First-principles data

When W₂CrSe₄Te₂ (#156) (at p = 2 GPa) is calculated with LDA, the theoretical band-gap energy is 0.69 eV. We ran optB86b-vdW on Ni3PtAg5 (Imm2) (no spin) and found that its theoretical band-gap energy is 0.00 eV. When Ti₃Rh₆SnPb₂ (#71) (keeping the Ti₃Rh₆SnGe₂ lattice) is calculated with PBEsol, the theoretical band-gap energy is 0.00 eV. We ran HSE06 on orthorhombic AgCNS (#58) (+3% (001) biaxial strain, out-of-plane dimension fixed) and found that its theoretical band-gap energy is 3.48 eV. In the lab, AgCNS (C2/c) shows a band gap of 3.4 eV (powder, nanostructure, diffuse reflectance). When potassium pentaselenide (K₂Se₅) (#12) (at p = 4 GPa) is calculated with r²SCAN, the theoretical band-gap energy is 0.71 eV. We ran PBEsol on zirconium nitride (ZrN) (#189) (keeping the ZrO lattice) and found that its theoretical band-gap energy is 0.00 eV. Experiment gives unstrained ZrN (phase not stated) a band gap of 0 eV (metallic, no gap). When Al₄Ni₃Ag (#115) is calculated with PBEsol+DMFT, the theoretical band-gap energy is 0.00 eV. We ran HSE06+D3(BJ) on TiSe2 (P63mc) (at 2 GPa) and found that its theoretical band-gap energy is 0.00 eV. Experiment gives TiSe2 (1T, normal (undistorted) phase, P-3m1) at ambient pressure a band gap of 0.08 eV (single crystal, ARPES). We ran PBEsol on SbIn₃S₄Te₂ (#8) (+1.6% strain applied along the [001] axis) and found that its theoretical band-gap energy is 1.39 eV. When Bi₂YInO₆ (#7) is calculated with r2SCANh, the theoretical band-gap energy is 4.12 eV. When ScTaS₄ (#10) (under biaxial strain of +0.8% in the (100) plane) is calculated with rVV10 (remark: doubtful: the gap is so narrow that the bands may be crossed or inverted), the theoretical band-gap energy is 0.06 eV. We ran HSE06 on ilmenite-type ZnTiO3 (R-3) (+2% biaxial strain in the (0001) plane) and found that its theoretical band-gap energy is 4.78 eV. In the lab, unstrained ZnTiO3 (R-3) shows a band gap of 3.1 eV. When zinc aluminum selenide (ZnAl₂Se₄) (#166) (under biaxial strain of +3% in the (0001) plane) is calculated with HSE06+D3, the theoretical band-gap energy is 1.67 eV. Experiment gives unstrained ZnAl2Se4 (I-4) a band gap of 3.5 eV (single crystal, 298 K). We ran GW (G₀W₀@r2SCAN) on KPH (#1) (-3% strain applied along the [100] axis) and found that its theoretical band-gap energy is 3.45 eV. We ran r2SCAN+SOC on ordered Sr₀.₅Ca₀.₅RuO₃ (#123) and found that its theoretical band-gap energy is 0.00 eV. We ran PBEsol on ordered Ba₀.₂₅Sr₀.₇₅Se₀.₂₅Te₀.₇₅ (#38) (+2% (010) biaxial strain, out-of-plane dimension fixed) and found that its theoretical band-gap energy is 1.63 eV. We ran PBEsol on MgGaSiN₃ (#9) (under biaxial strain of +1% in the (001) plane) and found that its theoretical band-gap energy is 3.33 eV. We ran WC on Mg₂AlVO₆ (#146) and found that its theoretical band-gap energy is 2.11 eV. We ran HSE06 on FeCo₄Pt₆Mn (#25) (remark: doubtful: it relaxed to a cell whose proportions differ from the given one's by over 8%) and found that its theoretical band-gap energy is 0.00 eV. When RhFeNi₂O₆ (#146) (R3-ordered, unlike-pair fraction 75%) is calculated with r²SCAN, the theoretical band-gap energy is 0.00 eV. When Zn₂ScPd₃ (#123) is calculated with HSE06, the theoretical band-gap energy is 0.00 eV. When ordered In₀.₂₅Al₀.₇₅N (#6) (under biaxial strain of +3% in the (001) plane) is calculated with PBEsol, the theoretical band-gap energy is 1.95 eV. When N (Cmcm) is calculated with B1WC, the theoretical band-gap energy is 9.20 eV. Measurements on N2 (Pa-3) find an optical gap of 8.5 eV (film, 6 K, VUV absorption). When TaNb₂MoC₄ (#8) (sheared by +1.8% between the [100] and [010] axes) is calculated with HSEsol, the theoretical band-gap energy is 0.00 eV.